Calculated properties

GGA-PBEsol run on ordered InGa0.5Al0.5O3 (P-6m2) finished: a = 3.293 Å, unit cell dimension c = 11.98 Å, mass density = 6.230 g/cm^3, average nearest-neighbor distance ⟨d_NN⟩ = 1.964 Å
PW91 run on Co3Cu4Pt (P3m1) finished: density of states within about 0.2 eV of the Fermi energy = 0.606 states/eV per atom, DOS spin polarization near E_F = -45.54 %, largest single-site spin moment (m_max) = 1.680 μB
GGA-PBEsol run on BiSb3Se2Te4, two-dimensional structure finished: a = 4.174 Å, b = 7.242 Å, average nearest-neighbor distance ⟨d_NN⟩ = 2.963 Å, z_max − z_min of the atomic positions = 7.090 Å, min. Se–1NN distance = 2.983 Å, distance from Se to its farthest first-shell neighbor = 3.034 Å
vdW-DF-cx run on villiaumite (sodium fluoride) (remark: without LO-TO splitting) finished: highest Γ-point phonon frequency = 237 cm^-1 [expt.: highest zone-centre phonon = 250.5 cm⁻¹]
GGA-PBE run on YAg2 (I4/mmm), [110]–[001] shear strain: +2.25% finished: average nearest-neighbor distance ⟨d_NN⟩ = 3.013 Å, min. Y–1NN distance = 3.060 Å, distance from Y to its farthest first-shell neighbor = 3.102 Å
GGA-PBEsol run on β-Ge3N4 (P63/m), -1.2% biaxial strain in the (0001) plane finished: V/N = 12.3 Å³ per atom
PW91 run on LaPd2Sb2 (P4/nmm) finished: density of states within about 0.2 eV of the Fermi energy = 0.381 states/eV per atom
PET-OMAD-S (machine-learned potential) run on Si4CGe3 (Amm2), uniaxially strained by -1.5% along [100] finished: V/N = 17.9 Å³ per atom
GGA-PBEsol run on CoAgSnSb (Pmn21) (remark: doubtful: it includes the strain energy of another functional's geometry) finished: formation enthalpy = 0.10 eV atom⁻¹
PET-OMat-S+D3(BJ) (machine-learned potential) run on ordered Mg0.25Zn0.75O (P3m1), -1.2% equibiaxial strain in (0001) finished: total energy per atom referenced to zero strain = 2.324 meV per atom, average in-plane normal stress (+ tensile, − compressive) = -2.621 GPa
PBE+D3(BJ) run on cadmium chloride (R-3m) finished: Hill-averaged shear modulus G_H = 10.39 GPa, VRH Young's modulus = 26.96 GPa, C11 = 55.28 GPa, C12 = 21.75 GPa, C13 = 11.40 GPa
GGA-PBEsol run on rock-salt lead selenide (Fm-3m), -1% equibiaxial strain in (111) finished: total energy per atom referenced to zero strain = 1.339 meV per atom, average in-plane normal stress (+ tensile, − compressive) = -0.745 GPa
r²SCAN run on ordered Hf0.5Zr0.5O2 (R-3m), under 1.5 GPa finished: conduction-band effective mass = 0.95 m_e
HSE06@PBE run on ordered Ba0.5Ca0.5ZrO3 (P4/mmm), constrained to the SrCaZr2O6 lattice finished: calculated minimum direct band gap = 5.492 eV
PBE+D3(BJ) run on indium monotelluride (P63/mmc) finished: density of states within about 0.2 eV of the Fermi energy = 0.318 states/eV per atom, mean Fermi speed = 8.253 10⁵ m/s, Hill-averaged shear modulus G_H = 22.20 GPa, VRH Young's modulus = 57.14 GPa, energy relative to the R3m phase = -10.97 meV per atom, ν_VRH = 0.287
GGA-PBEsol run on NbOS, two-dimensional structure, biaxial in-plane strain ε = -1.2% finished: average nearest-neighbor distance ⟨d_NN⟩ = 2.195 Å, z_max − z_min of the atomic positions = 2.732 Å, min. Nb–1NN distance = 2.072 Å, distance from Nb to its farthest first-shell neighbor = 2.072 Å
RPBE run on Mo2Co3Ni3 (Pmmm) finished: N(E_F) = 1.217 states/eV per atom
GGA-PBEsol run on ordered W0.5Mo0.5N (P-3m1) finished: C13 = 243.0 GPa, C33 = 835.7 GPa, C44 = 301.9 GPa, ν_VRH = 0.239, longitudinal sound speed in the polycrystalline material = 7.523 km s⁻¹, polycrystalline transverse sound velocity = 4.407 km s⁻¹
LDA run on Sr2NbSnO6 (P4/mmm) (remark: doubtful: it includes the strain energy of another functional's geometry) finished: formation enthalpy = -2.87 eV atom⁻¹
r²SCAN run on defect chalcopyrite zinc gallium selenide finished: harmonic mean of the directional hole effective masses = 0.348 m_e
PET-OMAD-S (machine-learned potential) run on beta1-PdZn finished: Hill-averaged shear modulus G_H = 58.50 GPa, VRH Young's modulus = 155.7 GPa, C11 = 234.6 GPa, C12 = 96.64 GPa, C13 = 134.9 GPa, C33 = 177.1 GPa
GW (G₀W₀@PBE) run on ordered KTa0.5Nb0.5O3 (P4mm) finished: calculated band gap = 2.68 eV [expt.: KTa0.5Nb0.5O3 (alloy): band gap = 3.6 eV]
LDA run on ordered ScGa0.5Al0.5O3 (P-6m2) finished: formation enthalpy = -3.40 eV atom⁻¹
r²SCAN run on HfSi4Ge5 (I-4m2) finished: calculated band gap = 0.00 eV
r²SCAN run on Fe2CoNi (Fm-3m), at 6 GPa finished: density of states within about 0.2 eV of the Fermi energy = 1.216 states/eV per atom, DOS spin polarization near E_F = -78.68 %, largest single-site spin moment (m_max) = 3.000 μB
SevenNet-0 (machine-learned potential) run on ordered In0.75Ga0.25N (Pm) finished: formation enthalpy = -0.06 eV atom⁻¹
HSE06 run on strontium stannate (Pm-3m), constrained to the SrTiO3 lattice finished: calculated band gap = 5.06 eV [expt.: unstrained SrSnO3 (Pnma): band gap = 3.9 eV (powder, 295 K, UV-Vis-NIR reflectance)]
r²SCAN run on niobium nitride (Fm-3m), constrained to the ZrN lattice finished: C44 = 60.38 GPa, ν_VRH = 0.318, longitudinal sound speed in the polycrystalline material = 6.613 km s⁻¹, polycrystalline transverse sound velocity = 3.418 km s⁻¹, Debye temperature (elastic) = 496.7 K [expt.: unstrained NbN (Fm-3m): C44 = 117 GPa (295 K, neutron scattering), Poisson's ratio = 0.26 (sound velocity), Debye temperature = 363 K (calorimetric, heat capacity); unstrained NbN (hexagonal epsilon-NbN, P63/mmc): longitudinal speed of sound = 8.77 km/s (ceramic, 300 K, ultrasonic interferometry), transverse speed of sound = 4.91 km/s (ceramic, 300 K, ultrasonic interferometry)]
GGA-PBEsol run on Sr2TiMoO6 (I4/m) finished: V/N = 12.0 Å³ per atom
r2SCAN+rVV10 run on AlN (P63/mmc) finished: calculated band gap = 2.32 eV [expt.: AlN (phase not stated): band gap = 6.2 eV (298 K, second group's measurement, ±0.1 eV, optical absorption)]
PBE+U run on Gd2Os2GaB2 (C2/c) finished: formation enthalpy = -0.47 eV atom⁻¹
GGA-PBEsol run on ordered Mg0.5Zn0.5O (R-3m) finished: conduction-band effective mass = 0.28 m_e